Computed values

Crystal & Space group & Case & Theory & Average volume per atom [Å³ per atom] & measured \\
\hline
Sc2SeS2 & Fddd & - & r2SCAN+rVV10 & 22 & - \\
La5Bi2O12 & C2/m & - & r2SCAN & 17 & - \\
SrAl2S4 (strontium thioaluminate) & Fddd & - & r2SCANh & 23 & - \\
MnFe14Ge & Cmmm & - & r2SCAN & 12 & - \\
CdAsP & I212121 & - & HSE06 & 24 & - \\
LaCuTeS & P21/c & - & r2SCAN+rVV10 & 23 & volume 23.46 Å³/atom (153 K, diffraction) \\
K2Zn5As4 & Cmcm & - & r2SCAN & 21 & volume 21.57 Å³/atom (173 K, diffraction) \\
Li6V2O7 & P-1 & - & r2SCAN & 9 & - \\
SrTiN2 & P4/nmm & - & r2SCAN+rVV10 & 14 & - \\
GdPb3 & Pm-3m & - & r2SCAN & 29 & volume 28.13 Å³/atom (diffraction) \\
Ag2HgSnTe2S2 & C2 & - & r2SCAN+rVV10 & 28 & - \\
In5P3Te3 & Cm & - & r2SCANh & 30 & - \\
Ag2PbCdTe3S & Cm & - & r2SCAN+rVV10 & 32 & - \\
B20 RhGe & P213 & - & r2SCAN & 15 & RhGe (Pnma): volume 15.01 Å³/atom (diffraction) \\
ZnMnIn4S8 & Cm & - & r2SCAN+rVV10 & 23 & - \\
double perovskite barium nickel tungstate & - & - & HSE06 & 13 & volume 13.11 Å³/atom (diffraction) \\
Fe4O3F5 & Cmcm & - & r2SCAN+U & 11 & - \\
MnCoGa & P4/mmm & - & r2SCAN & 13 & - \\
K2AgP & Cmcm & - & r2SCAN & 28 & volume 28.14 Å³/atom (diffraction) \\
ZnNiSi2O6 & C2/c & - & r2SCAN+U & 11 & - \\
ScMo2O6 & P42/mnm & spin-restricted & r2SCAN & 11 & - \\
Na3AlAs2 & Ibam & - & r2SCAN & 24 & - \\
SrLaCuSi3 & Fmmm & - & r2SCAN & 22 & - \\
Sc3MoO6 & Ia-3 & - & HSE06 & 12 & - \\